{"formula": "MnS2", "sg": "Pnnm", "xc": "DFT (PBEsol)", "remark": "not the ground state", "calculated bandgap [eV]": 0.00, "experimental value": "MnS2 (Pa-3): band gap = 2.0 eV (approximate value quoted from Zhou et al.)"}
{"formula": "orthorhombic PtSi", "xc": "SevenNet-0 (machine-learned potential)", "formation energy [eV/atom]": -0.67, "experimental value": "formation enthalpy = -120 kJ/mol (298.15 K)"}
{"formula": "hexagonal InGaO3", "sg": "P6_3/mmc", "xc": "MACE-MPA-0 (machine-learned potential)", "Voigt–Reuss–Hill shear modulus [GPa]": 70.37, "aggregate Young's modulus Y (VRH) [GPa]": 184.2, "elastic stiffness c11 [GPa]": 246.1, "elastic stiffness c12 [GPa]": 134.4, "elastic stiffness c13 [GPa]": 110.6, "elastic stiffness c33 [GPa]": 242.7}
{"formula": "NbSi3C2Ge2", "sg": "Cmm2", "xc": "r2SCAN meta-GGA", "average DOS within approximately ±0.2 eV of the Fermi level [states/eV per atom]": 0.388}
{"formula": "Al3P2As", "sg": "Imm2", "case": "-2.25% [001] uniaxial strain", "xc": "DFT (PBEsol)", "maximum first-shell P–neighbour separation r_max [angstrom]": 2.374, "mean transverse normal strain [%]": 0.784}
{"formula": "Ag12Sn3Sb", "sg": "Pmm2", "case": "+1.5% uniaxial strain along [100], other dimensions held", "xc": "DFT (PBEsol)", "average nearest-neighbour interatomic distance [angstrom]": 2.929, "distance from antimony to the closest atom in its first coordination shell [angstrom]": 2.979, "maximum first-shell Sb–neighbour separation r_max [angstrom]": 3.015}
{"formula": "MgCd2ZnS4", "sg": "P3m1", "case": "-0.8% uniaxial strain along [11-20]", "xc": "DFT (PBEsol)", "directional harmonic mean hole mass ⟨1/mh*⟩⁻¹ [m_e]": 0.499, "strain-induced change in total energy [meV per atom]": 0.292, "applied uniaxial stress (σ > 0 for tension) [GPa]": -0.445}
{"formula": "wurtzite GaSb", "sg": "P6_3mc", "case": "(0001) plane strained biaxially by +0.5%", "xc": "vdW-DF-C09", "strain-induced change in total energy [meV per atom]": 0.551, "mean biaxial stress (tension positive) [GPa]": 0.583}
{"formula": "Ag3Cu3Sn2", "sg": "Pm", "case": "+2% [001] uniaxial strain", "xc": "DFT (PBE)", "average DOS within approximately ±0.2 eV of the Fermi level [states/eV per atom]": 0.283, "applied uniaxial stress (σ > 0 for tension) [GPa]": 1.044}
{"formula": "PtInTl", "sg": "F-43m", "xc": "DFT (PBEsol)", "elastic stiffness c44 [GPa]": 21.80, "ν (Hill average)": 0.378, "isotropic aggregate VP [km s⁻¹]": 3.042, "S-wave velocity of the polycrystalline material [km s⁻¹]": 1.349, "ΘD (elastic) [K]": 160.1}
{"formula": "SrHgPBr", "sg": "Pmm2", "case": "-2% uniaxial strain along [001]", "xc": "PET-OMAD-S+D3(BJ) (machine-learned potential)", "volume [Å^3/atom]": 26.3}
{"formula": "α-quartz SiO2", "xc": "MACE-MPA-0 (machine-learned potential)", "volume [Å^3/atom]": 13.4, "experimental value": "volume = 12.56 Å³/atom (diffraction)"}
{"formula": "LuYO3", "sg": "P3m1", "case": "(0001) plane strained biaxially by +2%", "xc": "DFT (PBEsol)", "lattice constant a [angstrom]": 3.655, "c-axis lattice parameter [angstrom]": 5.588, "density [g/cm3]": 8.011, "average nearest-neighbour interatomic distance [angstrom]": 2.243, "distance from lutetium to the closest atom in its first coordination shell [angstrom]": 2.166, "out-of-plane strain normal to (0001) [%]": -2.235}
{"formula": "KLaTiBiO6", "sg": "F-43m", "xc": "MACE-MPA-0 (machine-learned potential)", "remark": "without LO-TO splitting", "ω_max(Γ) [cm-1]": 745}
{"formula": "Sb2SSeTe", "sg": "R3m", "case": "(0001) plane strained biaxially by +1.5%", "xc": "MACE-MPA-0+D3(BJ) (machine-learned potential)", "volume [Å^3/atom]": 26.9}
{"formula": "ZrTaVSi6", "sg": "P2", "xc": "DFT (PBE)", "average DOS within approximately ±0.2 eV of the Fermi level [states/eV per atom]": 0.278}